| compound | space group | case | method | result | measured |
|---|---|---|---|---|---|
| rutile-type silicon(IV) oxide | - | uniaxially strained by +2.4% along [110] | PBE | unit-cell edge length a 4.290 Å; cell length c 2.676 Å; density 4.051 g cm⁻³; average nearest-neighbor distance 1.772 Å; shortest O nearest-neighbour distance 1.766 Å; maximum distance from O to its first-shell neighbors 1.894 Å | unstrained SiO2 (stishovite, P42/mnm): a = 4.18, c = 2.65 Å (298 K), density 4.285 g/cm³ (296 K, X-ray diffraction) |
| MoTaHfC3 | P-3m1, #164 | uniaxially strained by -1.5% along [11-20] | r2SCAN | unit-cell edge length a 3.173 Å; cell length c 15.55 Å; density 12.15 g cm⁻³; average nearest-neighbor distance 2.213 Å; shortest Ta nearest-neighbour distance 2.218 Å; maximum distance from Ta to its first-shell neighbors 2.237 Å | - |
| Fe2YSi2 | I4/mmm, #139 | biaxial ε_∥ = +2%, (001) plane | PBEsol | unit-cell edge length a 3.997 Å; cell length c 9.314 Å; density 5.730 g cm⁻³; average nearest-neighbor distance 2.425 Å; shortest Fe nearest-neighbour distance 2.265 Å; maximum distance from Fe to its first-shell neighbors 2.265 Å | unstrained Fe2YSi2 (I4/mmm): a = 3.923, c = 9.951 Å (powder X-ray diffraction) |
| Zn3Cd4BeTe8 | Pm, #6 | - | LDA | unit-cell edge length a 7.527 Å; length of lattice vector b 4.319 Å; cell length c 14.29 Å; density 5.991 g cm⁻³; average nearest-neighbor distance 2.598 Å; β angle of the conventional unit cell 90.32 deg | - |
| MoW2S6O3 | Cmmm, #65 | under an applied pressure of 2 GPa | PBEsol | unit-cell edge length a 9.036 Å; length of lattice vector b 15.66 Å; cell length c 3.755 Å; density 4.401 g cm⁻³; average nearest-neighbor distance 2.103 Å; shortest O nearest-neighbour distance 1.878 Å | - |
| CrCu3F6 | I4/mmm, #139 | - | PBE+U | unit-cell edge length a 5.633 Å; cell length c 8.297 Å | - |
| NiCo6Fe7 | P2/m, #10 | biaxial ε_∥ = -0.5%, (001) plane | PBE | unit-cell edge length a 6.311 Å; length of lattice vector b 2.855 Å; cell length c 9.023 Å; density 8.296 g cm⁻³; average nearest-neighbor distance 2.456 Å; shortest Co nearest-neighbour distance 2.452 Å | - |
| SnAgTeSe | R3m, #160 | - | PBE | unit-cell edge length a 4.194 Å; cell length c 20.28 Å; density 6.983 g cm⁻³; average nearest-neighbor distance 2.905 Å | - |
| Ni2FeTi2Zr | P2_1/m, #11 | biaxial ε_∥ = +1%, (001) plane | PBEsol | unit-cell edge length a 3.025 Å; length of lattice vector b 4.143 Å; cell length c 13.52 Å; density 7.078 g cm⁻³; average nearest-neighbor distance 2.482 Å; shortest Fe nearest-neighbour distance 2.512 Å | - |
| Sb2SeTe2 | - | two-dimensional crystal | PBEsol | unit-cell edge length a 4.145 Å; average nearest-neighbor distance 2.930 Å; thickness excluding van der Waals radii 7.215 Å | - |
| TlMnCu2F7 | C2/c, #15 | - | PBE+U | unit-cell edge length a 13.45 Å; length of lattice vector b 7.600 Å; cell length c 7.164 Å; β angle of the conventional unit cell 117.4 deg | - |
| Zn2GeHfO6 | R3, #146 | biaxial ε_∥ = +1.6%, (0001) plane | PBEsol | unit-cell edge length a 5.256 Å; cell length c 13.59 Å; density 7.321 g cm⁻³; average nearest-neighbor distance 1.963 Å; shortest Zn nearest-neighbour distance 2.009 Å; maximum distance from Zn to its first-shell neighbors 2.252 Å | - |
| InTlCaN2 | Cm, #8 | - | PBEsol | unit-cell edge length a 6.012 Å; length of lattice vector b 3.452 Å; cell length c 7.983 Å; density 7.980 g cm⁻³; average nearest-neighbor distance 2.317 Å; β angle of the conventional unit cell 103.4 deg | - |
| Ru2TaTi | P4/mmm, #123 | - | PBEsol | unit-cell edge length a 3.068 Å; cell length c 6.280 Å; density 12.11 g cm⁻³; average nearest-neighbor distance 2.660 Å; shortest Ru nearest-neighbour distance 2.642 Å; maximum distance from Ru to its first-shell neighbors 3.263 Å | - |
| TmCo2As2 | P4/nmm | - | PBE | unit-cell edge length a 4.064 Å; cell length c 9.378 Å | - |
| ZnCoTe2 | P-3m1, #164 | uniaxially strained by -1.5% along [11-20] | PBEsol | unit-cell edge length a 4.209 Å; cell length c 5.159 Å; density 8.051 g cm⁻³; average nearest-neighbor distance 2.614 Å; shortest Te nearest-neighbour distance 2.648 Å; maximum distance from Te to its first-shell neighbors 2.834 Å | - |
| Cr2VAs2I2 | C2/m | +2% biaxial strain in the (001) plane | PBEsol | unit-cell edge length a 13.73 Å; length of lattice vector b 3.877 Å; cell length c 6.686 Å; density 5.825 g cm⁻³; average nearest-neighbor distance 2.558 Å; shortest As nearest-neighbour distance 2.456 Å | - |
| VTaSe4 | Cmmm | +0.75% uniaxial strain along [001] | PBE | unit-cell edge length a 8.642 Å; length of lattice vector b 8.844 Å; cell length c 3.598 Å; density 6.615 g cm⁻³; average nearest-neighbor distance 2.518 Å; shortest V nearest-neighbour distance 2.479 Å | - |
| SnZrSr2S6 | P-3m1, #164 | under an applied pressure of 4.5 GPa | PBEsol | unit-cell edge length a 6.546 Å; cell length c 5.867 Å; density 4.405 g cm⁻³; average nearest-neighbor distance 2.636 Å | - |
| TlCu2LaBa2O7 | Pmm2, #25 | uniaxially strained by -0.5% along [001] | r2SCAN | unit-cell edge length a 3.913 Å; length of lattice vector b 12.66 Å; cell length c 3.914 Å; density 7.341 g cm⁻³; average nearest-neighbor distance 2.172 Å; shortest Ba nearest-neighbour distance 2.621 Å | - |
| TaNbSb2O10 | Pm | +0.75% biaxial strain in the (100) plane | PBEsol | unit-cell edge length a 3.845 Å; length of lattice vector b 3.856 Å; cell length c 13.13 Å; density 5.780 g cm⁻³; average nearest-neighbor distance 1.927 Å; shortest O nearest-neighbour distance 1.856 Å | - |
| Co3DyB4O12 | R32, #155 | - | PBE+U | unit-cell edge length a 9.345 Å; cell length c 7.318 Å | - |
| In2Ga3As5 | R3m | +0.75% biaxial strain in the (0001) plane | PBEsol | unit-cell edge length a 4.154 Å; cell length c 50.45 Å; density 5.375 g cm⁻³; average nearest-neighbor distance 2.490 Å; shortest In nearest-neighbour distance 2.587 Å; maximum distance from In to its first-shell neighbors 2.633 Å | - |
| FeCrO3 | R-3, #148 | - | PBE | unit-cell edge length a 5.029 Å; cell length c 13.72 Å; density 5.165 g cm⁻³; average nearest-neighbor distance 1.941 Å; shortest O nearest-neighbour distance 1.938 Å; maximum distance from O to its first-shell neighbors 2.240 Å | FeCrO3 (R-3c): density 5 g/cm³ |